Calculations on trigonal CdP$_2$ (P$\bar{3}$m1) with r2SCAN+D4 yield a net moment of 0.0 μB per atom.

With PBEsol, we obtain for hexagonal Tm$_6$CoBi$_2$ (P$\bar{6}$2m) (remark: 4f moments left out) a net moment of 0.0 μB per atom.

With r2SCAN, we obtain for monoclinic Ba$_2$PrOsO$_6$ (C2/m) a density of 7.43 g/cm³ and an energy above competing phases of -44 meV/atom.

With r2SCAN, we obtain for orthorhombic Rb$_2$HfO$_3$ (Pnma) a bulk modulus of 52 GPa.

With r2SCAN, we obtain for tetragonal Co$_5$Si$_2$B (I4/mcm) a net moment of 0.6 μB per atom.

With HSE06, we obtain for monoclinic SbAs$_3$Se$_6$ (P2$_1$/m) a theoretical least direct gap of 1.08 eV and a theoretical band gap with spin-orbit coupling of 0.92 eV.

With r2SCAN+D4, we obtain for rhombohedral La$_2$Ga$_2$Se(10$\bar{1}$7) (R$\bar{3}$m) a work function of 3.0 eV.

With r2SCAN, we obtain for orthorhombic TiTcB$_2$(210) (Pnma) a surface energy of 2.8 J/m².

With AMSET without the carriers' screening of phonons (r2SCAN's bands fitted to HSE06's, with spin-orbit coupling), we obtain for CuBS2 (I-42d) a share of polar phonons in the pure crystal's scattering of electrons at 600 K of 91 %, a ratio of the best axis's peak power factor with electrons at 600 K by AMSET to the worst axis's at that doping of 1.2, a peak power factor with electrons at 600 K by AMSET along the best axis of 30.1 μW/(cm K²), a conductivity with 10¹⁹ electrons per cm³ at 600 K by AMSET of 122 S/cm and a mobility with 10¹⁹ electrons per cm³ at 600 K by AMSET of 76 cm²/(V s).

Experiment gives YBiO3 (defective fluorite-type cubic, Fm-3m) a smallest direct gap of 3.6 eV (film, spectroscopic ellipsometry and optical transmission). With HSE06, we obtain for rhombohedral YBiO$_3$ (R3c) a theoretical least direct gap of 4.33 eV.

With r2SCAN, we obtain for orthorhombic KLuZnTe$_3$ (Cmcm) a density of 5.61 g/cm³, an energy above competing phases of 13 meV/atom and a cohesive energy of 3.47 eV/atom.

With r2SCAN, we obtain for tetragonal Ti$_4$MoRe$_5$ (P4/mmm) a bulk modulus of 257 GPa.

Calculations on triclinic AlVO$_4$ (P$\bar{1}$) with r2SCAN yield a volume of 12 Å³ per atom.

Calculations on monoclinic Ca$_2$Sn$_3$O$_8$ (C2/m) with HSE06 yield a theoretical least direct gap of 4.59 eV and a theoretical band gap with spin-orbit coupling of 4.32 eV.

With r2SCAN, we obtain for Cu2GeTeS2 (Imm2) a volume of 21 Å³ per atom.

Calculations on tetragonal Si$_2$BP (I$\bar{4}$2d) with r2SCAN+rVV10 yield a net moment of 0.0 μB per atom.